Computed values

tetragonal Pt<sub>2</sub>Cu<sub>5</sub>Ni (I4/mmm), under biaxial strain of +2% in the (100) plane by DFT-PBEsol => atomic volume 12.5 Å³/atom
rhombohedral RbRhO<sub>2</sub> (R-3m) by DFT (r2SCAN) => formation enthalpy -1.22 eV atom⁻¹
hexagonal Ba<sub>2</sub>CaCl<sub>6</sub> (P-62m), keeping the Ba<sub>2</sub>SrCl<sub>6</sub> lattice by DFT-PBEsol (remark: without LO-TO splitting) => ω<sub>max</sub>(Γ) 225 cm⁻¹
rhombohedral Bi<sub>3</sub>InS<sub>6</sub> (R3m) by HSE06+D3(BJ) => electron effective mass 0.23 m0
tetragonal MnPtNi<sub>2</sub>N (P4/mmm) by DFT-PBEsol => formation enthalpy -0.21 eV atom⁻¹
orthorhombic SiC (Imm2), under 8 GPa pressure by DFT (r2SCAN) => minimum optical phonon frequency ω<sub>min</sub> at the Γ point (imaginary modes negative) 322.5 cm⁻¹
orthorhombic PtGe, under biaxial strain of -1.5% in the (001) plane by DFT-PBEsol => density of electronic states g(E) within roughly 0.2 eV on either side of the Fermi level 0.265 states/eV per atom, strain energy per atom 5.706 meV/atom, direction-averaged in-plane stress σ<sub>ip</sub> (positive for tension) -3.660 GPa
cubic CaLaAuZn (F-43m) by SCAN => density of electronic states g(E) within roughly 0.2 eV on either side of the Fermi level 0.640 states/eV per atom, mean Fermi speed 4.694 10⁵ m/s
tetragonal SiSe<sub>2</sub> (I-42d), under 6 GPa pressure by hybrid DFT (HSE06) => atomic volume 22.1 Å³/atom [measured: SiSe2 (Ibam) at ambient pressure: volume 28.28 Å³/atom (diffraction)]
pyrophyllite dehydroxylate (Al<sub>2</sub>Si<sub>4</sub>O<sub>11</sub>), (001) biaxial strain, ε<sub>∥</sub> = +2.25%, ε<sub>⊥</sub> = 0 by r2SCAN+D3(BJ) => strain energy per atom 13.17 meV/atom, direction-averaged in-plane stress σ<sub>ip</sub> (positive for tension) 7.500 GPa
A15 Nb<sub>3</sub>Ga (Pm-3n) by SevenNet-0 (machine-learned potential) => atomic volume 17.5 Å³/atom [measured: volume 17.21 Å³/atom (diffraction)]
orthorhombic GaS (Pnnm), uniaxial [100] strain of +1% by SevenNet-l3i5 (machine-learned potential) => strain energy per atom 0.127 meV/atom, longitudinal stress in uniaxial tension (+) or compression (−) 0.142 GPa
tetragonal Cu<sub>3</sub>AsS<sub>4</sub> (I-42m), uniaxial [100] strain of +3% by HSE03 (remark: doubtful) => theoretical E<sub>g</sub> (direct) 0.972 eV [measured: unstrained Cu3AsS4 (I-42m): band gap 1.2 eV]
NiAs-type SnCu by DFT (LDA) (remark: without LO-TO splitting) => ω<sub>max</sub>(Γ) 240 cm⁻¹
Ta2Se (P4/nmm), +0.8% uniaxial strain along [100] by rVV10 => minimum optical phonon frequency ω<sub>min</sub> at the Γ point (imaginary modes negative) 43.71 cm⁻¹
hexagonal YRhP (P-62m) by PET-OMat-S (machine-learned potential) => minimum optical phonon frequency ω<sub>min</sub> at the Γ point (imaginary modes negative) 75.33 cm⁻¹